Calculated properties

Formula  Symmetry  Case  Method  Remark  Result  measured
orthorhombic CaHF  Pmmn, orthorhombic  -  DFT-r2SCAN  -  computed smallest direct gap 3.104 eV  -
tetragonal Fr₂AsOF₅  I4mm, tetragonal  -  DFT (LDA)  -  computed smallest direct gap 3.321 eV  -
tetragonal CBrN  P4/nmm, tetragonal  0.5 GPa  rVV10  -  computed smallest direct gap 4.857 eV  -
Zn4SiGe3O12  Cm  +3% biaxial strain in the (010) plane  DFT-HSE06  -  computed smallest direct gap 4.860 eV; energy relative to the unstrained cell 2.914 meV/atom; mean in-plane stress, positive in tension 1.361 GPa  -
trigonal B₄P₃As  P3m1, trigonal  under +2.4% shear between [112̄0] and [11̄00]  r2SCANh  -  computed smallest direct gap 2.934 eV  -
orthorhombic NiBaO₂  Cmcm, orthorhombic  +0.8% (100) biaxial strain  AK13  -  computed smallest direct gap 0.950 eV  -
orthorhombic SnO  Pca2₁, orthorhombic  uniaxial strain ε = -1.5% along [100]  r2SCAN+rVV10  -  computed smallest direct gap 2.413 eV  unstrained SnO (P4/nmm): smallest direct gap = 2.5 eV
C30H32N2O2  P-1  at 4 GPa  HSE06+D3(BJ)  doubtful: the cell isn't fully relaxed  computed smallest direct gap 1.479 eV  -
rhombohedral C₃H₁₂AlN  R3m, rhombohedral  3 GPa  evGW@r2SCAN  -  computed smallest direct gap 9.474 eV  -
Cs2Hg2Br2I3Cl  Pm  -  DFT-HSE06  doubtful: it relaxed to a cell whose proportions differ from the given one's by over 8%  computed smallest direct gap 3.445 eV  -
trigonal TiZr₂S₄Se₂  P3m1, trigonal  uniaxial strain ε = +1% along [112̄0]  N12-SX  -  computed smallest direct gap 0.751 eV  -
monoclinic HfS₃  P2₁/m, monoclinic  -  SCAN0  -  computed smallest direct gap 2.898 eV  HfS3 (monoclinic ZrSe3-type, P21/m): smallest direct gap = 2.3 eV (nanostructure, UV-vis-NIR absorption)
tetragonal SbOBr  P4/nmm, tetragonal  -  r2SCAN+D3(BJ)  -  computed smallest direct gap 2.334 eV  -
trigonal TiHf₄S₅Se₅  P3m1, trigonal  +1% (0001) biaxial strain  r2SCANh  -  computed smallest direct gap 0.854 eV  -
C5H4N2O3S2  P-1  -  rVV10  -  computed smallest direct gap 2.259 eV  -
tetragonal SnZrSi₂O₈  I4̄, tetragonal  -  MS-B86bl  -  computed smallest direct gap 3.236 eV  -
orthorhombic CSe  Pnma, orthorhombic  1 GPa  HSE06+D3  doubtful: two programs disagree under rev-vdW-DF2  computed smallest direct gap 3.597 eV  -
2H-CuScO₂  P6₃/mmc, hexagonal  under +4.5% shear between [112̄0] and [11̄00]  CAM-B3LYP  -  computed smallest direct gap 6.988 eV  unstrained CuScO2 (3-layer polytype, R-3m): optical gap = 3.88 eV (powder, UV-vis absorption spectra)
tetragonal ordered Cd₀.₂₅Zn₀.₇₅O  P4̄m2, tetragonal  (001) in-plane biaxial strain of -2.25%, no out-of-plane cell relaxation  LMBJ  -  computed smallest direct gap 2.069 eV  Cd0.25Zn0.75O (alloy, P63mc): band gap = 2.46 eV (film, near-band-edge luminescence)
monoclinic SOCl₂  P2₁/m, monoclinic  -  rev-vdW-DF2  -  computed smallest direct gap 3.362 eV  -
monoclinic CdAg₂SiS₂Se₂  C2, monoclinic  uniaxial strain ε = +1.6% along [010]  MGGAC  -  computed smallest direct gap 1.711 eV  -
tetragonal Zn₄P₂BrCl  I4̄, tetragonal  -  vdW-DF2  -  computed smallest direct gap 1.752 eV  -
VPO5  P4/nmm  started as P4/nmm  DSH  -  computed smallest direct gap 4.619 eV  -
trigonal Zn₃STe₂  P3m1, trigonal  uniaxial strain ε = +0.5% along [11̄00]  GLLB-SC  -  computed smallest direct gap 0.774 eV  -
monoclinic PtHf₃S₆Se₂  C2/m, monoclinic  -  r2SCAN+rVV10  -  computed smallest direct gap 1.044 eV  -
tetragonal TiAlAgTe₄  I4̄, tetragonal  -  DFT-r2SCAN  -  computed smallest direct gap 1.216 eV  -
rhombohedral Ge₂S₃H₂  R3̄, rhombohedral  +0.75% (0001) biaxial strain  HSE06+D3  -  computed smallest direct gap 3.823 eV; energy relative to the unstrained cell 0.073 meV/atom; mean in-plane stress, positive in tension 0.096 GPa  -
rhombohedral SnSb₂Te₄  R3̄m, rhombohedral  uniaxial strain ε = -1.5% along [11̄00]  DFT-HSE06  -  computed smallest direct gap 0.496 eV  -
CsHgN3O6  R3  -1.5% biaxial strain in the (0001) plane  WC  -  computed smallest direct gap 2.159 eV  -
monoclinic CdClI  P2₁/m, monoclinic  uniaxial strain ε = +3.6% along [001]  HSE06+D3  -  computed smallest direct gap 3.309 eV; energy relative to the unstrained cell 4.178 meV/atom; uniaxial stress, positive in tension 1.188 GPa  -
monoclinic Ga₃Al₂N₃As₂  C2, monoclinic  -  HSE12  -  computed smallest direct gap 2.414 eV  -
wurtzite CdSe  P6₃mc, hexagonal  -  LAK  -  computed smallest direct gap 1.263 eV  band gap = 1.8 eV (hexagonal)